DFT results

[r²SCANh] In2Al2STe3 (space group P3m1), +2% biaxial strain in the (0001) plane: calculated band gap = 1.10 eV
[DFT (PBEsol)] chalcopyrite AgInSe2, +1.6% uniaxial strain along [001]: average volume per atom = 27.3 A^3/atom; vs experiment: unstrained AgInSe2 (I-42d): volume = 27.00 Å³/atom (diffraction)
[SevenNet-l3i5 (machine-learned potential)] ScMn2B6 (space group Immm, No. 71): average volume per atom = 8.6 A^3/atom
[AM05] KAgO2 (space group Pmmm), -3% biaxial strain in the (001) plane, other dimensions held: calculated band gap = 0.55 eV
[SevenNet-l3i5 (machine-learned potential)] CdPb3SSe3 (space group Amm2, No. 38), Pm order: energy relative to the ordered Amm2 structure = -4.991 meV per atom
[PET-OMat-S (machine-learned potential)] SrPdSn3 (space group I4mm, No. 107): average volume per atom = 27.1 A^3/atom; vs experiment: volume = 25.77 Å³/atom (diffraction)
[MACE-MPA-0+D3(BJ) (machine-learned potential)] Ga2AlAs3 (space group Cmc21, No. 36), -1.5% uniaxial strain along [100]: average volume per atom = 22.8 A^3/atom
[rev-vdW-DF2] Sn3S4Te2 (space group P3m1, No. 156): average DOS within approximately ±0.2 eV of the Fermi level = 0.357 states/eV per atom
[TM] ScGa2 (space group P6/mmm): average DOS within approximately ±0.2 eV of the Fermi level = 0.367 states/eV per atom, average band velocity magnitude at E_F = 5.884 10⁵ m/s
[PBEsol+DMFT] CsMnCl3 (space group Pm-3m, No. 221): largest long-lived d-shell local moment in the paramagnetic state = 4.870 μ_B, largest equal-time local magnetic moment of any d shell = 4.883 μ_B
[LDA+SOC] VO2(R), +3% shear strain between [001] and [100]: calculated band gap = 0.00 eV; vs experiment: unstrained VO2 (monoclinic M1, P21/c): band gap = 0.7 eV (approximate, insulating phase below 68 C)
[rev-vdW-DF2] ZrWS3Se (space group Pm), +4.5% uniaxial strain along [001]: average volume per atom = 20.7 A^3/atom